DFT results

| Crystal | Space group | Case | experiment | Functional | Remark | Static relative permittivity |
|---|---|---|---|---|---|---|
| Na2ScSbS4 | P2/m | - | - | DFT-PBEsol | - | 26.5 |
| chalcopyrite silver aluminum selenide | - | - | - | DFT-PBEsol | doubtful | 9.6 |
| ordered BeSe0.75S0.25 | Amm2, #38 | - | - | r²SCAN+D3(BJ) | - | 7.2 |
| 9R-zinc sulfide | - | - | ZnS (F-43m): static permittivity = 8.9 (300 K, oscillator fit to infrared reflectivity) | DFT-PBEsol | - | 8.9 |
| ordered Rb0.5Li0.5Br | Immm, #71 | P = 6 GPa | - | DFT-r2SCAN | - | 4.8 |
| Be2Se4TeZn3 | Imm2, #44 | - | - | DFT-PBEsol | - | 9.7 |
| Au2Ba3I2O4Sr | Cm, #8 | - | - | DFT-r2SCAN | - | 8.5 |
| Al4As4GaInP2 | Cm, #8 | - | - | DFT-r2SCAN | - | 11.0 |
| YInGa2N4 | I-4 | -3.6% biaxial strain in the (001) plane | - | DFT-r2SCAN | - | 11.5 |
| Li2Na2O4Sn | C2/m, #12 | uniaxial strain ∥ [100]: -1.5% | - | DFT-r2SCAN | - | 7.0 |
| Bi3O4Se2Y | Amm2, #38 | biaxially strained by +1% in the (001) plane, cell otherwise fixed | - | DFT-PBEsol | - | 101.9 |
| lithium oxide (Li2O) | Pnma, #62 | -1.2% (001) biaxial strain | unstrained Li2O (Fm-3m): static permittivity = 8.8 (polycrystal, 298 K) | DFT-PBEsol | - | 12.7 |
| LiZrPdGa | I-4m2 | - | - | DFT-r2SCAN | doubtful | 26.3 |
| ordered Cs0.6Li0.4Cl | Imm2, #44 | - | - | DFT-PBEsol | - | 7.7 |
| MgS2SeTeZn3 | Pm, #6 | - | - | DFT-PBEsol | doubtful | 9.7 |
| AgCuS4TiZn | I-4, #82 | - | - | DFT-PBEsol | doubtful | 13.8 |
| Ag3KRb2Sb2 | R-3m, #166 | - | - | DFT-PBEsol | - | 14.9 |
| AcK2LaSe4 | P2/m, #10 | lattice fixed to that of K2AcLaS4 | - | DFT-PBEsol | - | 11.3 |
| Cl2Li4O | I4/mmm, #139 | - | - | DFT-r2SCAN | - | 16.9 |
| YAgSeS | Cm | - | - | DFT-PBEsol | - | 14.8 |
| cubic boron arsenide | F-43m, #216 | P = 12 GPa | - | DFT-r2SCAN | - | 9.2 |
| In2Na2Se3Te | C2, #5 | - | - | DFT-PBEsol | - | 9.2 |
| Ba3O9PbZr2 | P-3m1, #164 | - | - | DFT-PBEsol | - | 55.3 |
| O5PTa | P4/nmm, #129 | P = 10 GPa | - | DFT-PBEsol | - | 14.0 |
| CdCsI6Y | P312, #149 | - | - | DFT-r2SCAN | - | 7.4 |
| ordered Cd0.5Mg0.5S | Pmn2_1, #31 | uniaxial strain ∥ [001]: -1.2% | - | DFT-PBEsol | - | 8.0 |
| AsKS2 | P-3m1, #164 | - | - | DFT-PBEsol | - | 164.7 |
| AlCs2H6Na | Fm-3m, #225 | - | - | DFT (LDA) | - | 8.8 |
| paraelectric barium aluminate | - | under +1.8% shear between [1-100] and [0001] | - | DFT-PBEsol | - | 14.2 |
| K3Na6AsP2 | Immm | - | - | DFT-r2SCAN | - | 15.1 |
| LaNaOSe | P4/nmm, #129 | lattice fixed to that of LaAgOSe | - | r²SCAN+D3(BJ) | - | 13.7 |
| FrRb3Te2 | P-4m2 | - | - | DFT-PBEsol | - | 6.3 |